First-principles data

formula & space group & measured & functional & result \\
\hline
MnFeO(PO$_4$) & C2/c & - & r²SCAN & largest atom-resolved magnetic moment 3.94 Bohr magnetons; magnetization 0.00 T; abs(P(E$_F$)) 100 %; lowest energy among non-FM spin configurations, referenced to FM -85 meV per magnetic atom \\
VW4C5 & P-6m2 & - & r²SCAN & net magnetization 0.00 Bohr magnetons per atom \\
lutetium mercury titanium oxide (Lu$_2$HgTiO$_6$) & R3 & - & r²SCAN & density 8.65 g/cm3; cohesive energy E$_c$ 6.04 eV per atom \\
Ni2TiIn & Fm-3m & - & r²SCAN & net magnetization 0.00 Bohr magnetons per atom \\
intermetallic ScCu$_4$In & F$\bar{4}$3m & - & r²SCAN & net magnetization 0.00 Bohr magnetons per atom \\
H$_2$TeO$_4$ & P2$_1$/c & - & r2SCAN+rVV10 & bulk elastic modulus 69 GPa \\
scandium zirconium cobalt silicide (Sc$_3$Zr$_5$Co$_4$Si$_8$) & Pm & - & r²SCAN & largest atom-resolved magnetic moment 0.96 Bohr magnetons; magnetization 0.05 T; abs(P(E$_F$)) 1 %; lowest energy among non-FM spin configurations, referenced to FM -10 meV per magnetic atom \\
1:2 ordered perovskite Ba$_3$ZnTa$_2$O$_9$ & - & - & r2SCANh & calculated band gap 4.84 eV \\
RaBaPbTeO$_6$ & R3 & - & HSE06 & E$_f$ -1.88 eV per atom \\
magnesium ruthenium silicide (MgRuSi) & P4/nmm & - & r²SCAN & bulk elastic modulus 112 GPa \\
MnSnO4 & P21/c & - & r2SCAN+rVV10 & calculated minimum direct band gap 1.53 eV \\
KMnCl3 & Pnma & - & r2SCAN+rVV10 & net magnetization 0.00 Bohr magnetons per atom \\
rhombohedral BiAlO$_3$ & R3c & density 8.201 g/cm³ (perovskite, from unit-cell volume) & r2SCAN+rVV10 & density 8.59 g/cm3; energy relative to the most stable decomposition products 29 meV per atom; cohesive energy E$_c$ 5.29 eV per atom \\
Zr5FeAl4 & Cm & - & r²SCAN & volume per atom 18.7 Å³/atom \\
rubidium platinum oxide (Rb$_2$Pt$_3$O$_4$) & R$\bar{3}$m & - & HSE06 & net magnetization 0.00 Bohr magnetons per atom \\
lanthanum gallium germanide (La$_2$GaGe$_2$) & Immm & - & r²SCAN & net magnetization 0.07 Bohr magnetons per atom \\
barium lead selenide (BaPbSe$_2$) & R$\bar{3}$m & - & r2SCANh & calculated minimum direct band gap 2.43 eV; density 6.33 g/cm3 \\
lanthanum yttrium tin iodide (LaYSnI$_2$) & P2/m & - & r²SCAN & net magnetization 0.00 Bohr magnetons per atom \\
Tl$_4$OBr$_2$ & C2/m & - & r2SCAN+rVV10 & calculated band gap 0.46 eV \\
CdSbS$_2$Br & C2/m & volume 24.56 Å³/atom (293 K, diffraction) & PBE & volume per atom 26.0 Å³/atom \\
cesium rubidium bromide (Cs$_4$RbBr$_5$) & Immm & - & HSEsol & calculated minimum direct band gap 5.43 eV; density 3.72 g/cm3; energy relative to the most stable decomposition products 3 meV per atom \\
thallium tantalum fluoride (TlTaF$_6$) & R$\bar{3}$ & - & r2SCAN+rVV10 & E$_f$ -3.22 eV per atom \\
sodium manganese oxide (Na$_3$Mn$_4$O$_8$) & C2/m & - & PBE & E$_f$ -1.68 eV per atom \\
tantalum nickel germanide (Ta$_5$Ni$_2$Ge$_3$) & C2/m & - & r²SCAN & net magnetization 0.00 Bohr magnetons per atom \\